Computed values

We ran BEEF-vdW on PrFe4P12 in Im-3 and found that its B0 is 150 GPa.

We ran r2SCAN on L12 ZrRh3 and found that its B0 is 229 GPa.

When CaTiSiO5 in C2/c is calculated with AM05, the B0 is 124 GPa. Measurements on it find a bulk modulus of 131.4 GPa (titanite A2/a, isothermal, high-pressure A2/a phase, fit to data above 3.6 GPa, K' fixed at 4, high-pressure X-ray diffraction).

When zinc-blende InSb in F-43m, #216 is calculated with B3LYP, the B0 is 37 GPa. As measured, it has a bulk modulus of 46.2 GPa.

When δ-MoN in P63mc is calculated with AM05, the B0 is 370 GPa. When it is measured, the bulk modulus is 360 GPa (polycrystal, ultrasonic velocities).

When inverse spinel NiFe2O4 in Imma, #74 is calculated with BEEF-vdW, the B0 is 165 GPa. In the lab, NiFe2O4 (Fd-3m) shows a bulk modulus of 187.7 GPa (polycrystal, 298 K, adiabatic).

When bromellite (BeO) is calculated with revPBE+D3, the B0 is 218 GPa. Experimentally, BeO (P63mc) has a bulk modulus of 212 GPa.

We ran revPBE+D3 on CsTi3Bi5 in P6/mmm and found that its B0 is 36 GPa.